* MnCoPtNi (Pmm2), (110) surface, 4.3 Å film: SevenNet-l3i5 (machine-learned potential) surface energy 1.53 J/m²
* ordered Sn0.6Si0.1Ge0.3 (Pm): r²SCAN theoretical band gap 0.00 eV
* ordered Cd0.2Zn0.8Se (Cm), I dopant on a Se site (I_{Se}) (site 5 of 5), sublattice concentration 1/15: HSE theoretical widest gap near the Fermi level 1.801 eV, theoretical gap between filled and empty levels 0.000 eV [experiment: Cd0.2Zn0.8Se (alloy, zincblende, F-43m): band gap 2.37 eV (film, 300 K, spectroscopic ellipsometry)]
* ZrTiN (Pmn21), (100) surface, 7.9 Å film: RPBE density of states within about 0.2 eV of the Fermi level 0.845 states/eV per atom
* ordered Cd0.5Zn0.5SnO3 (R3): AM05 theoretical widest gap near the Fermi level 1.237 eV, theoretical gap between filled and empty levels 1.237 eV
* AgGaAsBr (Cc), (010) surface, 4.2 Å film: GGA-PBEsol ionization potential 5.69 eV
* HfZrCN (P4/mmm): GGA-PBE bulk modulus 246 GPa
* spinel ZnIn2O4 (Fd-3m), neutral F interstitial, 28-atom cell, from the pure elements: GGA-PBE (remark: doubtful: it includes the strain energy of another functional's geometry) formation energy 0.88 eV
* t-ZrO2: SevenNet-0 (machine-learned potential) volume 11.8 Å³ per atom [experiment: volume 11.13 Å³/atom (diffraction)]
* HfVS4 (P2/c): GGA-PBE net magnetic moment 0.17 μB per atom
* ordered KCl0.75Br0.25 (R-3m), Ca dopant on a K site (Ca_{K}) (next to 6 Cl), biaxially strained by +1% in the (0001) plane ({111} in cubic notation), substituted fraction 1/16: GGA-PBEsol lattice constant a 4.511 Å, lattice constant c 43.64 Å, mean distance from the doped site to its 6 nearest neighbours 2.785 Å, change in volume per atom 0.647 %
* ordered In0.5Ga0.5As0.5Sb0.5 (Pm), neutral As vacancy (V_{As}) (next to 3 Ga and 1 In), vs. pure elements, 32 atoms/cell: GGA-PBE (remark: doubtful) formation energy 2.05 eV